Computed values

Formula  Space group  Case  Theory  Remark  Result  experiment
intermetallic PdAuIn  I4mm  -2.25% uniaxial strain along [001]  r2SCAN-L  -  D(E) averaged from about 0.2 eV below to about 0.2 eV above EF 0.369 states/eV per atom; mean carrier speed at the Fermi energy 10.25 10⁵ m/s; energy relative to the unstrained structure 2.036 meV per atom; uniaxial stress σ (positive in tension) -1.165 GPa  -
Mg3Pt2Cd2  R-3m  on the lattice of Mg3Pt2In2  optB88-vdW  -  calculated band-gap energy 0.00 eV  -
magnesium silicide Mg2Si  Fm-3m  +0.8% uniaxial strain along [111]  PBEsol+D3(BJ)  -  atomic volume 20.8 Å3/atom  unstrained Mg2Si (Fm-3m): volume 21.34 Å³/atom (diffraction)
LuScCu2O2Se2  P4mm  -4.5% uniaxial strain along [110], other dimensions held  HSE06  -  calculated band-gap energy 2.39 eV  -
GaNbO4  P1  P1 order with 65% unlike pairs  PBEsol  doubtful: it relaxed to a cell whose proportions differ from the given one's by over 8%  atomic volume 12.6 Å3/atom  GaNbO4 (C2): volume 12.59 Å³/atom (diffraction)
1T-NbS2  P-3m1  +1.2% uniaxial strain along [1-100]  rev-vdW-DF2  -  atomic volume 19.0 Å3/atom  -
Tl2TeCl4Br2  I4/mmm  -  PBEsol  -  atomic volume 29.1 Å3/atom  -
copper gallium tin selenide CuGaSnSe4  Imma  -  PBEsol  -  atomic volume 22.3 Å3/atom  -
vanadium nickel silicide VNiSi  Pnma  -2.4% uniaxial strain along [001]  r²SCAN  -  cell length a 5.979 Å; lattice parameter b 3.544 Å; cell parameter along the c axis 6.722 Å; calculated density 6.421 g cm⁻³; mean nearest-neighbour (NN) spacing 2.313 Å; d_min(Si–first shell) 2.231 Å  VNiSi (Pnma): a = 5.956 Å (powder, Guinier X-ray diffraction, on the paper's own axes)
Ti3Pt3Si2Ge  P-6  -  LDA  -  E_form -0.96 eV atom⁻¹  -
intermetallic TiGa12  Im-3  -  HSE06  -  D(E) averaged from about 0.4 eV below to about 0.4 eV above EF 0.384 states/eV per atom  -
yttrium molybdenum oxide Y3MoO6  R-3  +1% biaxial strain in the (10-10) plane  r²SCAN  doubtful: a missing or small moment may come from starting with too little spin, or none  atomic volume 13.2 Å3/atom  -